Calculated properties

Compound; Symmetry; Case; Theory; Remark; Result; experiment
trigonal HfTiInN; P-3m1; -; r2SCAN; -; "length of lattice vector a 3.163 Å; lattice parameter c 14.39 Å; crystallographic density D_x 9.462 g/cc; average nearest-neighbor distance ⟨d_NN⟩ 2.374 Å"; -
tetragonal HgPbSe2; P-4m2; +1% equibiaxial strain in (110); HSE06; -; "length of lattice vector a 4.555 Å; lattice parameter c 6.689 Å; crystallographic density D_x 6.771 g/cc; average nearest-neighbor distance ⟨d_NN⟩ 2.768 Å; minimum distance from Se to its nearest neighbors 2.704 Å; first-shell Se bond distance (max.) 2.957 Å"; -
hexagonal Ti2CuAg3; P-6m2; -1.5% equibiaxial strain in (11-20); r2SCAN; -; "length of lattice vector a 4.521 Å; lattice parameter c 5.246 Å; crystallographic density D_x 8.523 g/cc; average nearest-neighbor distance ⟨d_NN⟩ 2.579 Å; minimum distance from Cu to its nearest neighbors 2.607 Å; first-shell Cu bond distance (max.) 2.942 Å"; -
tetragonal Mg4Mn4Si3Ge; I4mm; +1% strain applied along the [110] axis; r2SCAN; "not the ground state; doubtful: the cells may be in different spin or electronic states, so their differences needn't come from the stated change"; "length of lattice vector a 5.546 Å; lattice parameter c 12.89 Å; crystallographic density D_x 3.970 g/cc; average nearest-neighbor distance ⟨d_NN⟩ 2.559 Å; minimum distance from Mg to its nearest neighbors 2.715 Å; first-shell Mg bond distance (max.) 2.958 Å"; -
rhombohedral nickel oxide; R-3m; -3% strain applied along the [1-100] axis; PBEsol; -; "length of lattice vector a 2.864 Å; lattice parameter c 7.184 Å; crystallographic density D_x 7.151 g/cc; average nearest-neighbor distance ⟨d_NN⟩ 2.042 Å; minimum distance from Ni to its nearest neighbors 2.042 Å; first-shell Ni bond distance (max.) 2.062 Å"; "unstrained NiO (NaCl type, rhombohedrally distorted, R-3m): a = 4.18 Å; unstrained NiO (trigonal, R-3m): density = 6.79 g/cm³ (296 K, X-ray density)"
rhombohedral CsRb2LaI6; R3; -; HSE06; -; "length of lattice vector a 9.144 Å; lattice parameter c 23.86 Å; crystallographic density D_x 3.472 g/cc; average nearest-neighbor distance ⟨d_NN⟩ 3.348 Å; average distance between Rb and its 6 nearest neighbours 3.743 Å"; -
orthorhombic Zn2Cd3SSe4; Imm2; +0.75% equibiaxial strain in (001); HSE06; -; "length of lattice vector a 4.200 Å; unit cell dimension b 21.12 Å; lattice parameter c 5.857 Å; crystallographic density D_x 5.217 g/cc; average nearest-neighbor distance ⟨d_NN⟩ 2.504 Å; minimum distance from Zn to its nearest neighbors 2.472 Å"; -
tetragonal Nb2In; I4/mmm; -; r2SCAN; -; "length of lattice vector a 3.498 Å; lattice parameter c 9.494 Å; crystallographic density D_x 8.595 g/cc; average nearest-neighbor distance ⟨d_NN⟩ 2.872 Å"; -
orthorhombic PdNi3Si4; Amm2; -1% equibiaxial strain in (100); r2SCAN; -; "length of lattice vector a 3.342 Å; unit cell dimension b 6.091 Å; lattice parameter c 9.416 Å; crystallographic density D_x 6.841 g/cc; average nearest-neighbor distance ⟨d_NN⟩ 2.317 Å; minimum distance from Si to its nearest neighbors 2.303 Å"; -
alpha-zinc chloride; -; -; PBEsol; doubtful; "length of lattice vector a 5.592 Å; lattice parameter c 9.949 Å"; a = 5.398, c = 10.33 Å (powder, X-ray diffraction)
orthorhombic ordered Sn0.5Ge0.25Si0.25; Pmm2; -0.75% equibiaxial strain in (001); r2SCAN; -; "length of lattice vector a 4.210 Å; unit cell dimension b 4.266 Å; lattice parameter c 6.153 Å; crystallographic density D_x 5.081 g/cc; average nearest-neighbor distance ⟨d_NN⟩ 2.550 Å; minimum distance from Sn to its nearest neighbors 2.601 Å"; -
monoclinic Pb2Sn4TeSe5; C2; -; r2SCAN; -; "length of lattice vector a 7.494 Å; unit cell dimension b 13.29 Å; lattice parameter c 7.503 Å; ∠(a, c) of the conventional cell 109.8 deg"; -
tetragonal CoPd; P4/mmm; -; r2SCAN; -; "length of lattice vector a 2.641 Å; lattice parameter c 3.764 Å; crystallographic density D_x 10.46 g/cc; average nearest-neighbor distance ⟨d_NN⟩ 2.641 Å; average distance between Pd and its 12 nearest neighbours 2.648 Å"; -
B27 titanium monosilicide; -; -0.8% equibiaxial strain in (100); r2SCAN; -; "length of lattice vector a 6.548 Å; unit cell dimension b 3.606 Å; lattice parameter c 4.948 Å; crystallographic density D_x 4.319 g/cc; average nearest-neighbor distance ⟨d_NN⟩ 2.462 Å; minimum distance from Si to its nearest neighbors 2.378 Å"; "TiSi (Pnma): a = 6.55, b = 3.64, c = 4.99 Å (published cell of synthetic TiSi, on the paper's own axes); unstrained TiSi (orthorhombic, Pnma): density = 4.34 g/cm³ (printed as specific gravity)"
orthorhombic hafnium oxide; Pca21; -; r2SCAN; -; "length of lattice vector a 5.222 Å; unit cell dimension b 5.008 Å; lattice parameter c 5.037 Å; crystallographic density D_x 10.61 g/cc; average nearest-neighbor distance ⟨d_NN⟩ 2.052 Å; minimum distance from O to its nearest neighbors 2.025 Å"; HfO2 (tetragonal, P42/nmc): density = 10 g/cm³
trigonal K3Ta2BiO9; P-3m1; -; HSE06; -; "length of lattice vector a 5.703 Å; lattice parameter c 6.990 Å; crystallographic density D_x 7.020 g/cc; average nearest-neighbor distance ⟨d_NN⟩ 2.162 Å"; -
cubic La7In; Fm-3m; -; PBEsol; -; "length of lattice vector a 10.04 Å; crystallographic density D_x 7.135 g/cc; average nearest-neighbor distance ⟨d_NN⟩ 3.550 Å; minimum distance from La to its nearest neighbors 3.550 Å; first-shell La bond distance (max.) 3.550 Å"; -
rhombohedral ordered MgS0.5Se0.5; R-3m; +0.5% equibiaxial strain in (0001); r2SCAN; -; "length of lattice vector a 3.787 Å; lattice parameter c 18.42 Å; crystallographic density D_x 3.476 g/cc; average nearest-neighbor distance ⟨d_NN⟩ 2.655 Å; minimum distance from Mg to its nearest neighbors 2.638 Å; first-shell Mg bond distance (max.) 2.705 Å"; -
triclinic ordered InTe0.5S0.5; P1; -; r2SCAN+D3(BJ); -; "length of lattice vector a 4.166 Å; unit cell dimension b 5.053 Å; lattice parameter c 6.178 Å; crystallographic density D_x 5.584 g/cc; average nearest-neighbor distance ⟨d_NN⟩ 2.647 Å; average distance between S and its 3 nearest neighbours 2.588 Å"; -
indium phosphide; -; -; HSE06; -; "length of lattice vector a 5.902 Å; crystallographic density D_x 4.711 g/cc; average nearest-neighbor distance ⟨d_NN⟩ 2.555 Å; minimum distance from P to its nearest neighbors 2.555 Å; first-shell P bond distance (max.) 2.555 Å"; a = 5.88 Å (diffraction), density = 4787 kg/m³ (cubic -43m)
ScAg3As2O8; C2/m; at 2 GPa; HSE06; -; "length of lattice vector a 9.045 Å; unit cell dimension b 5.726 Å; lattice parameter c 7.194 Å; crystallographic density D_x 5.776 g/cc; average nearest-neighbor distance ⟨d_NN⟩ 1.830 Å; minimum distance from Sc to its nearest neighbors 2.091 Å"; -
rhombohedral PbSnSSe; R3m; -0.8% strain applied along the [1-100] axis; r2SCAN; -; "length of lattice vector a 4.215 Å; lattice parameter c 41.95 Å; crystallographic density D_x 6.706 g/cc; average nearest-neighbor distance ⟨d_NN⟩ 2.859 Å; minimum distance from S to its nearest neighbors 2.749 Å; first-shell S bond distance (max.) 3.144 Å"; -
rhombohedral cadmium sulfide; R3m; -; r2SCAN; -; "length of lattice vector a 4.161 Å; lattice parameter c 30.48 Å; crystallographic density D_x 4.724 g/cc; average nearest-neighbor distance ⟨d_NN⟩ 2.544 Å"; CdS (P63mc): density = 4.8 g/cm³ (Ag-activated scintillator)
orthorhombic Cu2GeS2Te; Imm2; +1% strain applied along the [010] axis; r2SCAN; -; "length of lattice vector a 3.937 Å; unit cell dimension b 11.58 Å; lattice parameter c 5.516 Å; crystallographic density D_x 5.169 g/cc; average nearest-neighbor distance ⟨d_NN⟩ 2.328 Å; minimum distance from Te to its nearest neighbors 2.614 Å"; -
orthorhombic fluorine; Cmce; at 3 GPa; HSE06+D3; -; "length of lattice vector a 4.758 Å; lattice parameter c 6.384 Å; crystallographic density D_x 2.548 g/cc; average nearest-neighbor distance ⟨d_NN⟩ 1.388 Å; minimum distance from F to its nearest neighbors 1.388 Å; first-shell F bond distance (max.) 1.388 Å"; F2 (solid) at ambient pressure: density = 1.9 g/cm³
ε-tetramanganese nitride; -; -; r2SCAN; -; "length of lattice vector a 3.985 Å; crystallographic density D_x 6.136 g/cc; average nearest-neighbor distance ⟨d_NN⟩ 2.157 Å; average distance between Mn and its 2 nearest neighbours 2.199 Å"; a = 3.867 Å (diffraction), density = 6.789 g/cm³ (X-ray density)
monoclinic Cu5In; C2/m; +3% equibiaxial strain in (001); r2SCAN; -; "length of lattice vector a 4.694 Å; unit cell dimension b 8.268 Å; lattice parameter c 4.423 Å; crystallographic density D_x 8.868 g/cc; average nearest-neighbor distance ⟨d_NN⟩ 2.564 Å; minimum distance from Cu to its nearest neighbors 2.536 Å"; -
orthorhombic CaZn4Se4Te; Imm2; -; r2SCAN; -; "length of lattice vector a 4.163 Å; unit cell dimension b 4.167 Å; lattice parameter c 30.07 Å; crystallographic density D_x 4.744 g/cc; average nearest-neighbor distance ⟨d_NN⟩ 2.529 Å; minimum distance from Ca to its nearest neighbors 2.798 Å"; -
trigonal RbAgSiF6; P312; -; r2SCAN; -; "length of lattice vector a 5.773 Å; crystallographic density D_x 3.585 g/cc; average nearest-neighbor distance ⟨d_NN⟩ 1.906 Å"; -
BaSrSb2O4Cl2; Amm2; -; HSE06; -; "length of lattice vector a 5.479 Å; unit cell dimension b 5.761 Å; lattice parameter c 12.73 Å; crystallographic density D_x 4.986 g/cc; average nearest-neighbor distance ⟨d_NN⟩ 2.398 Å"; -
indium vanadate-V; -; -1.5% equibiaxial strain in (001); r2SCAN; -; "length of lattice vector a 4.667 Å; unit cell dimension b 5.547 Å; lattice parameter c 5.006 Å; crystallographic density D_x 5.894 g/cc; average nearest-neighbor distance ⟨d_NN⟩ 1.828 Å; minimum distance from In to its nearest neighbors 2.069 Å"; unstrained InVO4 (phase not stated): density = 4.61 g/cm³ (crystalline phase)
Nb; Im-3m; -; r2SCAN; -; "length of lattice vector a 3.302 Å; crystallographic density D_x 8.574 g/cc; average nearest-neighbor distance ⟨d_NN⟩ 2.859 Å; minimum Nb–neighbor distance d_min 2.859 Å"; a = 3.294 Å (bcc, 293 K, X-ray diffraction), density = 8.57 g/cm³ (bc cubic, 293 K)